{"compound": "AuPtCa2", "space_group": "No. 123", "method": "SCAN", "remark": "doubtful", "density of states within about 0.2 eV of the Fermi level [states/eV per atom]": 0.417}
{"compound": "zirconium monosulfide (ZrS)", "space_group": "No. 129", "system": "(001) plane strained biaxially by -1%", "method": "hybrid DFT (HSE06)", "density of states within about 0.2 eV of the Fermi level [states/eV per atom]": 0.562, "mean Fermi velocity [10⁵ m/s]": 4.811, "energy relative to the unstrained cell [meV/atom]": 3.294, "mean in-plane stress, positive in tension [GPa]": -3.071}
{"compound": "Cu4Al2Ca", "space_group": "No. 139", "system": "keeping the CaMg2Cu4 lattice", "method": "DFT (PBEsol)", "density of states within about 0.2 eV of the Fermi level [states/eV per atom]": 0.342}
{"compound": "InZn2", "space_group": "No. 59", "method": "AM05+SOC", "density of states within about 0.2 eV of the Fermi level [states/eV per atom]": 0.351}
{"compound": "NiAgAl", "space_group": "Cmcm", "system": "on the lattice of NiCuAl", "method": "DFT (PBEsol)", "density of states within about 0.2 eV of the Fermi level [states/eV per atom]": 0.267}
{"compound": "Cd2Ti3", "space_group": "No. 166", "method": "WC", "density of states within about 0.2 eV of the Fermi level [states/eV per atom]": 1.144, "spin polarisation near the Fermi level [%]": 1.74, "largest spin moment on one atom [μB]": 0.725}
{"compound": "ZnMg2Te3", "space_group": "No. 164", "method": "SCAN+rVV10", "density of states within about 0.2 eV of the Fermi level [states/eV per atom]": 0.158}
{"compound": "AuCuPt2", "space_group": "No. 139", "system": "keeping the Pt2CuZn lattice", "method": "HSE12s", "density of states within about 0.2 eV of the Fermi level [states/eV per atom]": 0.564, "mean Fermi velocity [10⁵ m/s]": 5.115}
{"compound": "LaAl", "space_group": "No. 221", "method": "AM05", "density of states within about 0.2 eV of the Fermi level [states/eV per atom]": 0.435, "mean Fermi velocity [10⁵ m/s]": 4.123}
{"compound": "Hf2TiSe3Te3", "space_group": "P3m1", "system": "+4.5% uniaxial strain along [11-20], other dimensions held", "method": "rVV10", "density of states within about 0.2 eV of the Fermi level [states/eV per atom]": 0.278, "energy relative to the unstrained cell [meV/atom]": 14.21, "uniaxial stress, positive in tension [GPa]": 3.560}
{"compound": "1T-manganese diselenide", "method": "rVV10", "density of states within about 0.2 eV of the Fermi level [states/eV per atom]": 0.534, "mean Fermi velocity [10⁵ m/s]": 2.653, "spin polarisation near the Fermi level [%]": -21.55, "largest spin moment on one atom [μB]": 2.963, "lab value": "MnSe2 (pyrite, Pa-3): ordered moment = 5 μB (for Mn)"}
{"compound": "CuIrLaCa", "space_group": "No. 38", "method": "AM05+SOC", "density of states within about 0.2 eV of the Fermi level [states/eV per atom]": 0.594, "mean Fermi velocity [10⁵ m/s]": 3.721}
{"compound": "BaZnSi3", "space_group": "I-4m2", "system": "on the lattice of BaZnAl3", "method": "optB86b-vdW", "density of states within about 0.2 eV of the Fermi level [states/eV per atom]": 0.391}
{"compound": "Y4RuCu3", "space_group": "P4/mmm", "method": "r2SCAN+rVV10", "density of states within about 0.2 eV of the Fermi level [states/eV per atom]": 0.622}
{"compound": "AlGaCu", "space_group": "No. 107", "method": "DFT (PBEsol)", "density of states within about 0.2 eV of the Fermi level [states/eV per atom]": 0.338, "mean Fermi velocity [10⁵ m/s]": 12.04, "Drude plasma energy (mean over directions) [eV]": 10.46, "Drude plasma energy (in the basal plane) [eV]": 10.53, "Drude plasma energy (along c) [eV]": 10.33, "resistivity times mean free path, ρλ (mean over directions) [10⁻¹⁶ Ω m²]": 6.137}
{"compound": "PtPdTi6", "space_group": "No. 200", "system": "(110) plane strained biaxially by +1.5%", "method": "DFT (r2SCAN)", "density of states within about 0.2 eV of the Fermi level [states/eV per atom]": 1.222, "energy relative to the unstrained cell [meV/atom]": 4.114, "mean in-plane stress, positive in tension [GPa]": 2.752}
{"compound": "Cu2LaSrP2", "space_group": "No. 164", "method": "vdW-DF2", "density of states within about 0.2 eV of the Fermi level [states/eV per atom]": 0.346}
{"compound": "ZrHf3C2N2", "space_group": "No. 65", "method": "mBEEF", "density of states within about 0.2 eV of the Fermi level [states/eV per atom]": 0.222}
{"compound": "PbNi2Pt", "space_group": "No. 119", "system": "keeping the PtNi2Ga lattice", "method": "PBEsol+SOC", "density of states within about 0.2 eV of the Fermi level [states/eV per atom]": 0.484, "largest spin moment on one atom [μB]": 0.000}
{"compound": "FeAl", "space_group": "Pm-3m", "method": "PBEsol+SOC", "density of states within about 0.2 eV of the Fermi level [states/eV per atom]": 1.108, "largest spin moment on one atom [μB]": 0.737, "largest orbital moment on one atom, in size [μB]": 0.041, "lab value": "ordered moment = 0 μB (for Fe)"}
{"compound": "ZrTaMo2", "space_group": "Fm-3m", "method": "DFT (r2SCAN)", "density of states within about 0.2 eV of the Fermi level [states/eV per atom]": 1.146, "mean Fermi velocity [10⁵ m/s]": 5.326, "shear modulus (Hill average) [GPa]": 42.97, "Young's modulus (Hill average) [GPa]": 120.1, "elastic constant C11 [GPa]": 292.9, "elastic constant C12 [GPa]": 147.4}
{"compound": "Co2TaAs2", "space_group": "No. 164", "method": "DFT (PBEsol)", "density of states within about 0.2 eV of the Fermi level [states/eV per atom]": 0.639, "shear modulus (Hill average) [GPa]": 62.29, "Young's modulus (Hill average) [GPa]": 168.8, "elastic constant C11 [GPa]": 281.0, "elastic constant C12 [GPa]": 151.8, "elastic constant C13 [GPa]": 149.4}
{"compound": "Cs2IrClBr5", "space_group": "I4mm", "method": "DFT (r2SCAN)", "density of states within about 0.2 eV of the Fermi level [states/eV per atom]": 0.673, "spin polarisation near the Fermi level [%]": -92.24, "largest spin moment on one atom [μB]": 0.565}
{"compound": "TiV2SiC4", "space_group": "P3m1", "system": "on the lattice of TiMo2SiC4", "method": "DFT (LDA)", "density of states within about 0.2 eV of the Fermi level [states/eV per atom]": 0.523}
{"compound": "TlV2", "space_group": "No. 139", "method": "DFT (LDA)", "density of states within about 0.2 eV of the Fermi level [states/eV per atom]": 0.721, "mean Fermi velocity [10⁵ m/s]": 3.416}
{"compound": "Rh6Sm2BC", "space_group": "No. 225", "method": "DFT (r2SCAN)", "remark": "doubtful: the cell isn't fully relaxed", "density of states within about 0.2 eV of the Fermi level [states/eV per atom]": 1.735, "spin polarisation near the Fermi level [%]": 86.68, "largest spin moment on one atom [μB]": 5.319}
{"compound": "Rh2Mo", "space_group": "No. 71", "method": "hybrid DFT (HSE06)", "density of states within about 0.2 eV of the Fermi level [states/eV per atom]": 0.688, "mean Fermi velocity [10⁵ m/s]": 5.580, "shear modulus (Hill average) [GPa]": 138.9, "Young's modulus (Hill average) [GPa]": 361.3, "Poisson's ratio (Hill average)": 0.300, "longitudinal speed of sound in a polycrystal [km/s]": 6.388}
{"compound": "Mo3AsP2", "space_group": "No. 187", "method": "DFT (LDA)", "density of states within about 0.2 eV of the Fermi level [states/eV per atom]": 0.429}
{"compound": "Zn3PdRh2", "space_group": "No. 123", "method": "DFT (LDA)", "density of states within about 0.2 eV of the Fermi level [states/eV per atom]": 0.428}
{"compound": "Rh2YB2C", "space_group": "No. 139", "method": "MS2", "density of states within about 0.2 eV of the Fermi level [states/eV per atom]": 0.303}
{"compound": "D022 VPd3", "space_group": "I4/mmm", "system": "-2% biaxial strain in the (001) plane", "method": "DFT (PBEsol)", "density of states within about 0.2 eV of the Fermi level [states/eV per atom]": 0.822, "mean Fermi velocity [10⁵ m/s]": 3.126, "spin polarisation near the Fermi level [%]": 19.44, "largest spin moment on one atom [μB]": 0.362, "energy relative to the unstrained cell [meV/atom]": 10.05, "mean in-plane stress, positive in tension [GPa]": -5.812}
{"compound": "MgNb2Ti", "space_group": "P4/mmm", "system": "on the lattice of MgZr2Ti", "method": "DFT (PBEsol)", "density of states within about 0.2 eV of the Fermi level [states/eV per atom]": 1.473, "mean Fermi velocity [10⁵ m/s]": 2.071}